DFT results

According to r2SCAN+D4, BiCl2F [Pnma] has a volume of 22 Å³/atom. At the r2SCAN+U level, LiCoAlF6 [R3] shows a volume of 11 Å³/atom. At the hybrid DFT (HSE06) level, BaMgMo2O8 [C2/c] shows a volume of 17 Å³/atom. At the DFT (PBE) level, BaMgSiSe4 [Ama2] shows a volume of 30 Å³/atom. At the DFT (r2SCAN) level, YbGa [I4/mmm] shows a volume of 22 Å³/atom. Measurements on YbGa (P4/mmm) find a volume of 22.97 Å³/atom (diffraction). At the r2SCAN+rVV10 level, LuWN3 [Pna2_1] shows a volume of 12 Å³/atom. At the DFT (r2SCAN) level, MgAl2TiN4 [P-3m1] shows a volume of 10 Å³/atom. According to HSEsol, Ba2PCl [R-3m] has a volume of 34 Å³/atom. Experimentally, it has a volume of 35.15 Å³/atom (diffraction). At the DFT (r2SCAN) level, Ca2EuUN4 [I4/mmm] shows a volume of 15 Å³/atom. At the DFT (r2SCAN) level, Na2YScO4 [I-4m2] shows a volume of 12 Å³/atom. According to r2SCAN+rVV10, RbTlBr2 [Amm2] has a volume of 35 Å³/atom. According to DFT (r2SCAN), Ba2HgO2I2 [C2/m] has a volume of 30 Å³/atom.